DFT results

formula; symmetry; case; measured; theory; remark; result
HfZrNb2O8; Pmm2; +1.5% biaxial strain in the (001) plane; -; MACE-MPA-0 (machine-learned potential); -; mean atomic volume 11.5 Å3/atom
ScBi2SbS6; R3m; -; -; PET-OMAD-S+D3(BJ) (machine-learned potential); -; "Hill-averaged shear modulus GH 25.20 GPa; aggregate Young's modulus Y (VRH) 63.94 GPa; C11 90.62 GPa; C12 31.21 GPa; C13 28.65 GPa; C33 63.46 GPa"
SnSiO4; P2; -; -; SevenNet-l3i5 (machine-learned potential); without LO-TO splitting; highest Γ-point phonon frequency 1024 cm⁻¹
Ti3HfSi4; Pmmm; -; -; PBE; -; mean atomic volume 15.5 Å3/atom
GaB2N2P; Amm2; -; -; r2SCAN; doubtful: it includes the strain energy of another functional's geometry; formation energy per atom -0.29 eV/atom
ZrMoN2; P-6m2; (0001)-plane biaxial strain: +0.5%; -; vdW-DF-cx; -; lowest zone-center optical phonon frequency (negative if imaginary) 132.5 cm⁻¹
TiZrN2; P-6m2; on the lattice of HfZrN2; -; r2SCAN; -; "electronic density of states near the Fermi level (within about 0.2 eV) 0.564 states/eV per atom; avg. Fermi velocity vF 2.786 10⁵ m/s; spin polarization P close to the Fermi level 24.94 %; largest atomic spin magnetic moment 0.596 μB"
Cu4PdNiSn2; Pmm2; (001)-plane biaxial strain: -2%; -; MACE-MPA-0 (machine-learned potential); -; "ΔE vs. the undeformed cell 6.710 meV/atom; average of the two in-plane principal stresses (tension taken as positive) -3.760 GPa"
cubic dicalcium silicide; -; -; Ca2Si (Pnma): formation enthalpy = -168 kJ/mol (powder, 298 K, Knudsen effusion mass spectrometry and microbalance); SevenNet-l3i5 (machine-learned potential); -; formation energy per atom -0.43 eV/atom
titanium dioxide(B); -; +0.75% [010] uniaxial strain; "TiO2 (C2/m): a = 12.197, b = 3.754, c = 6.535 Å (on the paper's own axes); unstrained TiO2 (TiO2(B), monoclinic, C2/m): density = 3.73 g/cm³"; PBEsol; -; "cell parameter a 12.14 Å; cell parameter along the b axis 3.762 Å; c 6.525 Å; theoretical density 3.722 g/cm3; mean nearest-neighbour (NN) spacing 1.855 Å; shortest Ti–neighbor distance in the first coordination shell 1.768 Å"
cubic barium stannate; -; starting from the Amm2 structure; -; rigid-ion Morse (force field); -; ΔE (vs. Pm-3m phase) 0.00 meV/atom
In2PI; P-6m2; external pressure of 1 GPa; -; LDA; doubtful: the gap is so narrow that the bands may be inverted; electron effective mass 1.28 mₑ
gadolinium aluminate (GdAlO3); R-3c; +2% [1-100] uniaxial strain; -; rigid-ion Morse (force field); doubtful: the cells may differ in a second way, such as a distortion that only some of them made, so their differences needn't come from the stated change; "ΔE vs. the undeformed cell -0.685 meV/atom; stress along the uniaxial loading direction (positive for tension) 3.703 GPa"
VRuO4; Cmmm; -; -; PBE; doubtful: it includes the strain energy of another functional's geometry; formation energy per atom -1.66 eV/atom
Li4PCl; R-3m; (0001)-plane biaxial strain: +1%; -; PBEsol; -; mean atomic volume 18.3 Å3/atom
CeNiSi2; Cmcm; under biaxial strain of -3% in the (001) plane, other dimensions fixed; -; r2SCAN; -; electronic density of states near the Fermi level (within about 0.2 eV) 0.770 states/eV per atom
HfZrC2; R-3m; -; -; LDA; -; formation energy per atom -0.99 eV/atom
scheelite SrWO4; I41/a; -; -; HSE06; -; calculated band gap Eg 5.86 eV
Mg2BVO6; R3; -; -; r2SCAN; -; calculated minimum direct band gap 3.362 eV
SrSi2; R-3m; -; SrSi2 (SrSi2 type, P4332): bulk modulus = 50.3 GPa; PBEsol; -; compression modulus 60 GPa
LaYAl2O6; P4/mmm; under biaxial strain of +3% in the (001) plane, other dimensions fixed; -; PBE; -; calculated band gap Eg 2.79 eV
PZT 50/50 (Pb2ZrTiO6); P4mm; -; -; vdW-DF-C09; -; mean atomic volume 13.5 Å3/atom
MgZn2Se3; P3m1; -; -; mBJ; -; directional harmonic mean hole mass ⟨1/mh*⟩⁻¹ 0.588 mₑ
BaPbSn2O6; Amm2; -; -; PBEsol; -; formation energy per atom -1.91 eV/atom
Pb3Si5; Amm2; -; -; r2SCAN; -; electronic density of states near the Fermi level (within about 0.2 eV) 0.178 states/eV per atom
InGa2AlO6; Cm; -2% [100] uniaxial strain; -; PBE; -; electron effective mass 0.25 mₑ
In2GaTe2Se; P3m1; -4.5% biaxial strain in the (0001) plane; -; PET-OMAD-S (machine-learned potential); -; mean atomic volume 25.0 Å3/atom
Al2SbPO8; P222; -; -; HSE06@PBE; -; calculated band gap Eg 4.60 eV
barium monoferrite (BaFe2S4); I4/m; -1% uniaxial strain along [100]; -; PBE; -; "largest atomic spin magnetic moment 2.592 μB; ΔE vs. the undeformed cell 0.233 meV/atom; stress along the uniaxial loading direction (positive for tension) -0.278 GPa"
NbW3S8; Imm2; -; -; GFN1-xTB (tight binding); -; electronic density of states near the Fermi level (within about 0.4 eV) 0.308 states/eV per atom
wurtzite BAs; P63mc; -; BAs (cubic (zinc blende), F-43m): band gap = 1.82 eV (single crystal, 300 K, UV-visible absorption); HSE06; -; calculated band gap Eg 1.86 eV
LaMg3Si2; P6/mmm; -; -; PET-OMAD-S (machine-learned potential); -; lowest zone-center optical phonon frequency (negative if imaginary) 18.18 cm⁻¹